Calculated properties

compound & symmetry & system & experiment & functional & remark & E_f [eV per atom] \\
\hline
InB3N2As2 & Pmm2 & - & - & rev-vdW-DF2 & - & 0.4 \\
SnZrSSe3 & Pm & - & - & r2SCAN+D3(BJ) & - & -1.0 \\
In2PN & P4/mmm & - & - & DFT-PBE & - & 0.4 \\
ordered HgS0.5Se0.5 & P3m1 & - & - & PET-OMAD-S (machine-learned potential) & - & -0.2 \\
GaSc3N4 & Pmmm & - & - & DFT (LDA) & - & -1.8 \\
beta-Si3N4 & P63/m & started as P63 & formation enthalpy = -828 kJ/mol (powder, 298.15 K, fluorine combustion calorimetry) & AM05 & doubtful: it includes the strain energy of another functional's geometry & -1.1 \\
ordered ZnS0.25Se0.75 & Pm & - & - & DFT-PBE & - & -0.7 \\
PbSi2CGe2 & P3m1 & - & - & DFT-PBEsol & - & 0.3 \\
TiNbNi2Si4 & P2/m & - & - & DFT (r2SCAN) & doubtful: it includes the strain energy of another functional's geometry & -0.4 \\
YInSiGeO7 & P1 & - & - & DFT (LDA) & doubtful: it includes the strain energy of another functional's geometry & -2.8 \\
La2TiFeO6 & P4/mmm & - & - & DFT (r2SCAN) & doubtful: it includes the strain energy of another functional's geometry & -3.2 \\
Li2IrGa & F-43m & - & - & DFT-PBEsol & - & -0.4 \\
Mn3Se2 & P4mm & - & - & DFT-PBE & doubtful & -0.2 \\
Sr2Ru2N3F3 & Fmm2 & - & - & DFT-PBE & - & -1.3 \\
PtPdSi & I-4m2 & - & - & DFT-PBEsol & - & -0.7 \\
In4TeSe2S & R3m & - & - & PBE+D3(BJ) & - & -0.4 \\
InGaPAs & P3m1 & - & - & DFT-PBE & - & -0.2 \\
Mo9CoB6 & I4/m & - & - & DFT-PBE & - & -0.4 \\
CoRu3Si4 & Pm & - & - & PET-OMat-S (machine-learned potential) & - & -0.5 \\
TiWC & P3m1 & - & - & MACE-MPA-0 (machine-learned potential) & - & -0.5 \\
ordered Sn0.25Si0.75O2 & Immm & - & - & DFT (LDA) & doubtful: it includes the strain energy of another functional's geometry & -2.8 \\
Co2NiMn & I4/mmm & - & - & rSCAN & doubtful: it includes the strain energy of another functional's geometry & 0.0 \\
ordered GeS0.5Te0.5 & P4/mmm & - & - & LAK & doubtful: it includes the strain energy of another functional's geometry & 0.2 \\
ordered Sn0.5Si0.5O2 & P63mc & - & - & DFT (r2SCAN) & doubtful: it includes the strain energy of another functional's geometry & -2.2 \\